{"formula": "CaZnOS", "sg": "P6₃mc, No. 186", "xc": "the RPA on formation and cohesion (on r2SCAN's orbitals)", "formation energy by the RPA [eV per atom]": -2.12, "cohesive energy by the RPA [eV per atom]": 4.08}
{"formula": "Mg₂Si₅N₈", "sg": "Cc, No. 9", "xc": "the RPA on formation and cohesion (on r2SCAN's orbitals)", "formation energy by the RPA [eV per atom]": -1.20, "cohesive energy by the RPA [eV per atom]": 5.42}
{"formula": "Co-Zn compound Co₈Zn", "sg": "I4/mmm, No. 139", "xc": "the RPA on formation and cohesion (on r2SCAN's orbitals)", "remark": "from ferromagnetic hcp Co", "formation energy by the RPA [eV per atom]": 0.11}
{"formula": "chalcopyrite MgSiP₂", "xc": "the RPA on formation and cohesion (on r2SCAN's orbitals)", "formation energy by the RPA [eV per atom]": -0.54, "cohesive energy by the RPA [eV per atom]": 3.67}
{"formula": "Mn₂Co₃Si (manganese cobalt silicide)", "sg": "Cmmm, No. 65", "xc": "the RPA on formation and cohesion (on r2SCAN's orbitals)", "remark": "from α-Mn and ferromagnetic hcp Co", "formation energy by the RPA [eV per atom]": -0.224}
{"formula": "Ca₃PCl₃ perovskite", "xc": "the RPA on formation and cohesion (on r2SCAN's orbitals)", "formation energy by the RPA [eV per atom]": -2.28, "cohesive energy by the RPA [eV per atom]": 3.92}
{"formula": "Mn-Zn compound Mn₃Zn₅", "sg": "Cmmm, No. 65", "xc": "the RPA on formation and cohesion (on r2SCAN's orbitals)", "remark": "from α-Mn", "formation energy by the RPA [eV per atom]": -0.05}
{"formula": "Be₂Si₂AsP₃", "sg": "C2, No. 5", "xc": "the RPA on formation and cohesion (on r2SCAN's orbitals)", "remark": "from grey As", "formation energy by the RPA [eV per atom]": -0.44}
{"formula": "Ca-In compound CaIn", "sg": "Pm3̄m, No. 221", "xc": "the RPA on formation and cohesion (on r2SCAN's orbitals)", "remark": "from fcc In", "formation energy by the RPA [eV per atom]": -0.44}
{"formula": "Zr₃TiN₄ (zirconium titanium nitride)", "sg": "R3̄m, No. 166", "xc": "the RPA on formation and cohesion (on r2SCAN's orbitals)", "remark": "from hcp Zr and hcp Ti", "formation energy by the RPA [eV per atom]": -1.80}
{"formula": "CaLaC (calcium lanthanum carbide)", "sg": "R3m, No. 160", "xc": "the RPA on formation and cohesion (on r2SCAN's orbitals)", "formation energy by the RPA [eV per atom]": -0.01}
{"formula": "SrCu3Ga2", "sg": "Cmmm", "xc": "the RPA on formation and cohesion (on r2SCAN's orbitals)", "formation energy by the RPA [eV per atom]": -0.24, "cohesive energy by the RPA [eV per atom]": 3.03}
{"formula": "Ca₂Sb₂O₇", "sg": "Imma, No. 74", "xc": "the RPA on formation and cohesion (on r2SCAN's orbitals)", "formation energy by the RPA [eV per atom]": -2.38, "cohesive energy by the RPA [eV per atom]": 4.72}
{"formula": "half-Heusler LiZnN", "xc": "the RPA on formation and cohesion (on r2SCAN's orbitals)", "formation energy by the RPA [eV per atom]": -0.39, "cohesive energy by the RPA [eV per atom]": 2.83, "measured": "formation enthalpy -137 kJ/mol, or -0.475 eV/atom (powder, high-temperature oxide melt drop solution calorimetry)"}
{"formula": "Na2SiTeO6", "sg": "R3", "xc": "the RPA on formation and cohesion (on r2SCAN's orbitals)", "formation energy by the RPA [eV per atom]": -2.04, "cohesive energy by the RPA [eV per atom]": 4.38}
{"formula": "Ga2AlAsSe3", "sg": "Cm", "xc": "the RPA on formation and cohesion (on r2SCAN's orbitals)", "formation energy by the RPA [eV per atom]": -0.74, "cohesive energy by the RPA [eV per atom]": 3.40}
{"formula": "Cu₃NbO₄ (copper niobium oxide)", "sg": "I4̄2m, No. 121", "xc": "the RPA on formation and cohesion (on r2SCAN's orbitals)", "formation energy by the RPA [eV per atom]": -1.32, "cohesive energy by the RPA [eV per atom]": 4.64}
{"formula": "AuBe5-type ZrNi5", "sg": "F-43m", "xc": "the RPA on formation and cohesion (on r2SCAN's orbitals)", "remark": "from hcp Zr", "formation energy by the RPA [eV per atom]": -0.284, "measured": "formation enthalpy -209.9 kJ/mol (powder, calorimetry)"}
{"formula": "Y-Fe-Co compound YFeCo", "sg": "Imma, No. 74", "xc": "the RPA on formation and cohesion (on r2SCAN's orbitals)", "remark": "from ferromagnetic hcp Co", "formation energy by the RPA [eV per atom]": -0.131}
{"formula": "SrLaTe₂ (strontium lanthanum telluride)", "sg": "P3̄m1, No. 164", "xc": "the RPA on formation and cohesion (on r2SCAN's orbitals)", "formation energy by the RPA [eV per atom]": -1.83}
{"formula": "ScTi₃N₄ (scandium titanium nitride)", "sg": "Cmmm, No. 65", "xc": "the RPA on formation and cohesion (on r2SCAN's orbitals)", "remark": "from hcp Ti", "formation energy by the RPA [eV per atom]": -1.84}
{"formula": "ZnBeSi2N4", "sg": "I-4", "xc": "the RPA on formation and cohesion (on r2SCAN's orbitals)", "formation energy by the RPA [eV per atom]": -1.09, "cohesive energy by the RPA [eV per atom]": 5.13}
{"formula": "Li₂MgGeTe₄", "sg": "I4̄, No. 82", "xc": "the RPA on formation and cohesion (on r2SCAN's orbitals)", "formation energy by the RPA [eV per atom]": -0.75, "cohesive energy by the RPA [eV per atom]": 2.87}
{"formula": "Tl2HgSnSe4", "sg": "I-42m", "xc": "the RPA on formation and cohesion (on r2SCAN's orbitals)", "remark": "from white Sn", "formation energy by the RPA [eV per atom]": -0.45}
{"formula": "Ca₄P₂O", "sg": "I4/mmm, No. 139", "xc": "the RPA on formation and cohesion (on r2SCAN's orbitals)", "formation energy by the RPA [eV per atom]": -1.85, "cohesive energy by the RPA [eV per atom]": 4.04}
{"formula": "CaBeAsF", "sg": "P4/nmm, No. 129", "xc": "the RPA on formation and cohesion (on r2SCAN's orbitals)", "remark": "from grey As", "formation energy by the RPA [eV per atom]": -2.04}
{"formula": "SrBe3O4", "sg": "P-62c", "xc": "the RPA on formation and cohesion (on r2SCAN's orbitals)", "formation energy by the RPA [eV per atom]": -3.06, "cohesive energy by the RPA [eV per atom]": 5.68}
{"formula": "KCuTe (potassium copper telluride)", "sg": "P6₃/mmc, No. 194", "xc": "the RPA on formation and cohesion (on r2SCAN's orbitals)", "formation energy by the RPA [eV per atom]": -0.75}
{"formula": "Rb₂Na(CO₃)F", "sg": "C2, No. 5", "xc": "the RPA on formation and cohesion (on r2SCAN's orbitals)", "formation energy by the RPA [eV per atom]": -2.13}
{"formula": "SnNbS₂ (tin niobium sulfide)", "sg": "P6₃/mmc, No. 194", "xc": "the RPA on formation and cohesion (on r2SCAN's orbitals)", "remark": "from white Sn", "formation energy by the RPA [eV per atom]": -0.97}
{"formula": "TiRhAs (titanium rhodium arsenide)", "sg": "Pnma, No. 62", "xc": "the RPA on formation and cohesion (on r2SCAN's orbitals)", "remark": "from hcp Ti", "formation energy by the RPA [eV per atom]": -0.93}
{"formula": "La3Si2", "sg": "P4/mbm", "xc": "the RPA on formation and cohesion (on r2SCAN's orbitals)", "formation energy by the RPA [eV per atom]": -0.636}